trigonal Te (P3221), Sb substituting for Te, 3.7% Sb
functional: DFT (LDA)
calculated energy gap between occupied and unoccupied states: 0.000 eV

InGa2N3 (No. 164), neutral O interstitial, 24-atom cell
functional: DFT (PBEsol)
max. displacement of host atoms: 0.691 Å

SnSi2Ge3 (P3m1), Sb substituting for Ge (site 1 of 3), 1 in 12
functional: DFT (PBEsol)
density of states within about 0.4 eV of the Fermi energy: 0.171 states/eV per atom

InGa3N2As2 (Pm)
functional: SevenNet-l3i5 (machine-learned potential)
modulus of rigidity (Hill average): 27.79 GPa
isotropic Young's modulus in the Voigt–Reuss–Hill (VRH) scheme: 73.71 GPa
largest normal-mode wavenumber at the simulation cell's Brillouin-zone center: 410.3 cm⁻¹
formation energy referenced to the Pmn21 phases of In2NAs and Ga2NAs: -25.72 meV per atom
Hill-averaged Poisson ratio: 0.326
theoretical Vickers hardness (Hv, empirical model): 4.196 GPa

Ga2AlN3 (P3m1), (11-20) surface, 7.9 Å film
functional: DFT (PBEsol)
calculated direct gap Eg,dir: 1.784 eV
measured: Ga2AlN3 (alloy, P63mc): band gap = 4.09 eV (film, photoluminescence peak)

Co2Pd (No. 194), (10-10)-oriented surface, 3.6 Å film
functional: DFT (PBE)
WF: 4.47 eV

wurtzite CdTe (No. 186), (11-20)-oriented surface, 6.9 Å film
functional: HSE06@PBE
E_vac − E_CBM: 3.33 eV
measured: CdTe (zinc blende, F-43m): electron affinity = 4.3 eV

L10 FeNi (P4/mmm), (110) surface, 5.2 Å film
functional: EAM (force field)
specific surface energy: 1.90 J m⁻²

alpha-cristobalite-like CO2 (No. 92), (001)-oriented surface, 9.9 Å film
functional: HSE03
ionization potential: 10.42 eV

LiFe6Ge4 (R-3m)
functional: DFT (LDA)
density of states within about 0.4 eV of the Fermi energy: 0.817 states/eV per atom
electron spin polarization in an energy window around EF: -54.39 %
max. atomic spin moment ms: 1.531 μB

ZnHgSeTe (No. 156)
functional: PET-OMAD-S (machine-learned potential)
atomic volume: 28.3 Å^3/atom

AlN (No. 187), freestanding sheet, 3 layers
functional: HSE06@PBE
calculated direct gap Eg,dir: 4.400 eV
measured: AlN (F-43m): smallest direct gap = 5.93 eV (film, spectroscopic ellipsometry)

In2MoWAs2 (No. 12), (100)-oriented surface, 9.3 Å film
functional: DFT (PBE)
WF: 4.04 eV

TiMnI6 (No. 146)
functional: DFT (LDA)
remark: doubtful: the gap is so narrow that the bands may be inverted
conduction-band effective mass: 0.74 mₑ

CoMgGeO4 (No. 74), Ge-site Al, 1 in 4
functional: PBEsol+U
remark: doubtful
total spin magnetic moment of the cell: 0.000 μB
max. atomic spin moment ms: 2.805 μB

ordered Sn0.25Si0.75 (No. 51)
functional: DFT (r2SCAN)
density of states within about 0.4 eV of the Fermi energy: 0.102 states/eV per atom